Task: estimate the BEEF-vdW result for W<sub>5</sub>B<sub>21</sub> (P6<sub>3</sub>/m, No. 176).
Answer: isotropic shear modulus 243 GPa, isotropic Young's modulus 566 GPa and isotropic Poisson's ratio 0.166

Task: estimate the LAK result for yttrium manganite (P6<sub>3</sub>cm, No. 185).
Answer: volume 12.7 Å³/atom
Experimentally, it has a volume of 12.37 Å³/atom (180 K, diffraction).

Q: What does BLYP give for Na<sub>2</sub>Ga<sub>2</sub>GeS<sub>6</sub> (Fdd2, No. 43)?
A: The volume is 26.1 Å³/atom.
Experiment gives Na2Ga2GeS6 (Fdd2) a volume of 23.31 Å³/atom (293 K, diffraction).

Task: estimate the HSE06 result for BaLa<sub>2</sub>In<sub>2</sub>S<sub>7</sub> (Pbam, No. 55) (r2SCAN-optimized structure).
Answer: calculated band gap 2.25 eV

Q: What does AM05 give for RbAuI<sub>3</sub> (C2/m, No. 12)?
A: The formation energy is -0.65 eV/atom.

Task: estimate the PBEsol result for YNiAl (P-62m).
Answer: lattice constant a 6.872 Å and lattice constant c 3.877 Å
Measurements on it find a = 7.045, c = 3.845 Å (hexagonal ZrNiAl type, 300 K, powder XRD).

Q: What does LDA give for PtHg2 (P4/mmm)?
A: The lattice constant a is 4.671 Å and the lattice constant c is 2.907 Å.
As measured, it has a = 4.68, c = 2.91 Å.

Q: What does PBE+D3 give for dolerophanite (copper oxysulfate)?
A: The calculated band gap is 0.33 eV.

Q: What does PBEsol give for tetragonal BaTiO3 (P4mm)?
A: The formation energy is -3.23 eV/atom.
Experiment gives it a formation enthalpy of -1660 kJ/mol, or -3.441 eV/atom (298 K, Barin's thermochemical tables).

Task: estimate the LAK result for bixbyite-type thulium(III) sulfide.
Answer: volume 25.0 Å³/atom
In the lab, it shows a volume of 24.35 Å³/atom (diffraction).

Task: estimate the PBE+D3 result for BaSm<sub>2</sub>CuO<sub>5</sub> (Pnma, No. 62) (remark: 4f moments left out).
Answer: spin moment of Cu 0.54 μB

Q: What does r2SCAN0 give for monoclinic thallium gallium diselenide (C2/c, No. 15)?
A: The lattice constant a is 10.839 Å, the lattice constant b is 10.795 Å, the lattice constant c is 15.832 Å and the cell angle β is 99.73 degrees.
In experiments on it, a = 10.772, b = 10.771, c = 15.636 Å (monoclinic layered, literature crystal structure, on the paper's own axes).

Q: What does optB88-vdW give for CsInCl3 (I4/m)?
A: The calculated band gap is 1.79 eV.
Experiment gives it an optical gap of 2.9 eV (charge-ordered distorted double perovskite, 300 K, optical absorbance in diamond anvil cell).

Task: estimate the rVV10 result for C15 GdFe<sub>2</sub>.
Answer: magnetic moment 1.33 μB/atom
As measured, GdFe2 (Fd-3m) has a saturation moment per atom of 1.2 μB (C15 Laves (MgCu2 type)).

Task: estimate the PBE0 result for BiCdO2Cl (P21/m).
Answer: calculated band gap 4.72 eV

Q: What does PBEsol give for rock-salt calcium telluride?
A: The lattice constant a is 6.298 Å.
When CaTe (Fm-3m) is measured, a = 6.348 Å (rock-salt).

Q: What does r2SCANh give for hcp cobalt (P6<sub>3</sub>/mmc, No. 194)?
A: The volume is 10.6 Å³/atom.
In the lab, it shows a volume of 11.07 Å³/atom (diffraction).

Task: estimate the B3LYP result for Ba3MgTa2O9 (P-3m1).
Answer: volume 14.1 Å³/atom
As measured, it has a volume of 13.65 Å³/atom (diffraction).

Q: What does HSE06+D3 give for defect stannite HgIn<sub>2</sub>Te<sub>4</sub>?
A: The lattice constant a is 6.116 Å and the lattice constant c is 12.419 Å.
In experiments on HgIn2Te4 (I-42m), a = 6.186, c = 12.37 Å (defect stannite).

Task: estimate the rVV10 result for zinc-blende gallium antimonide.
Answer: elastic constant C33 68.6 GPa, elastic constant C44 34.7 GPa and elastic constant C66 34.7 GPa
Experimentally, it has a C44 of 43.22 GPa (single crystal, 300 K).

Task: estimate the revPBE+D3 result for CsTmCdTe<sub>3</sub> (Cmcm, No. 63).
Answer: formation energy -1.02 eV/atom

Q: What does MS2 give for β-pyrochlore CsOs<sub>2</sub>O<sub>6</sub>?
A: The magnetic moment is 0.00 μB/atom.

Q: What does r2SCAN+D4 give for ilmenite cobalt titanate (remark: the highest polar mode's)?
A: The TO phonon at Γ is 674 cm⁻¹.

Task: estimate the PBE0 result for orthorhombic arsenic pentoxide.
Answer: calculated least direct gap 4.48 eV

Q: What does PBE+D3 give for mercurous chloride (I4/mmm, No. 139)?
A: The formation energy is -0.64 eV/atom.
In experiments on it, the formation enthalpy is -265.4 kJ/mol for Hg2Cl2 (298 K).

Task: estimate the rVV10 result for GdPdBi (F-43m, No. 216).
Answer: volume 26.6 Å³/atom

Task: estimate the PET-OMAD, Reuss's bound at 300 K, on a structure that the potential relaxed and DFT didn't result for Ti<sub>2</sub>GaN MAX phase.
Answer: bulk modulus 141 GPa
Experiment gives it a bulk modulus of 189 GPa (hexagonal, fit to compression data up to about 50 GPa).

Q: What does PBE give for α-magnesium bismuthide (P-3m1, No. 164)?
A: The formation energy is -0.22 eV/atom.
Experimentally, Mg3Bi2 (P-3m1) has a formation enthalpy of -155 kJ/mol (La2O3 type (D5_2), 298 K).

Q: What does revPBE give for rutile ruthenium dioxide (remark: without LO-TO splitting)?
A: The highest zone-center phonon is 661 cm-1.
Experiment gives it a highest zone-centre phonon of 716 cm⁻¹ (rutile, single crystal, B2g, highest of Raman-active modes only, Raman scattering).

Q: What does B3LYP give for anglesite (lead sulfate)?
A: The lattice constant a is 8.625 Å, the lattice constant b is 5.597 Å and the lattice constant c is 7.165 Å.
In the lab, it shows a = 8.48 Å (synchrotron powder XRD, on the paper's own axes).

Q: What does r2SCAN+D3 give for CsCl-type TlI (Pm-3m)?
A: The volume is 37.1 Å³/atom.
In experiments on it, the volume is 36.99 Å³/atom (diffraction).

Q: What does HSE06+D3 give for rubidium carbonate (P2<sub>1</sub>/c, No. 14)?
A: The lattice constant a is 5.836 Å, the lattice constant b is 10.100 Å, the lattice constant c is 7.098 Å and the cell angle β is 99.02 degrees.